Computed values

crystal & symmetry & functional & volume [Å³/atom] & experiment \\
\hline
tetragonal FLi$_{2}$NaTe & P4/mmm, No. 123 & GGA-PBEsol & 16.7 & - \\
monoclinic As$_{2}$MgSb$_{2}$Si$_{2}$Zn & C2, No. 5 & mBEEF & 25.5 & - \\
Fr4Mg2Se3S & Cm & PET-MAD-S 1.6 (machine-learned potential) & 37.7 & - \\
orthorhombic Ag$_{2}$AlSe$_{4}$Sr & I222, No. 23 & SevenNet-0 (machine-learned potential) & 25.9 & - \\
monoclinic Ga$_{2}$La$_{3}$Ni$_{4}$ & C2/m, No. 12 & GGA-PBEsol & 18.9 & volume = 19.89 Å³/atom (diffraction) \\
cubic BaO & F-43m, No. 216 & r²SCAN & 26.0 & - \\
cubic ordered AlTe$_{0.25}$S$_{0.75}$ & Pm-3m, No. 221 & PET-OMat-S (machine-learned potential) & 19.8 & - \\
orthorhombic Ag$_{3}$HgNb$_{6}$ & Amm2, No. 38 & PET-MAD-S 1.6 (machine-learned potential) & 18.1 & - \\
tetragonal Ag$_{3}$Ba$_{2}$Ge$_{4}$Li & P-4m2, No. 115 & GGA-PBEsol & 22.3 & - \\
tetragonal Hf$_{3}$PbZn$_{2}$ & P4/mmm, No. 123 & vdW-DF2 & 21.5 & - \\
rhombohedral Ag$_{3}$Al$_{3}$Cu$_{2}$ & R3m, No. 160 & r²SCAN & 15.3 & - \\
tetragonal CoGe$_{2}$Hf & P4/nmm, No. 129 & r²SCAN & 15.6 & - \\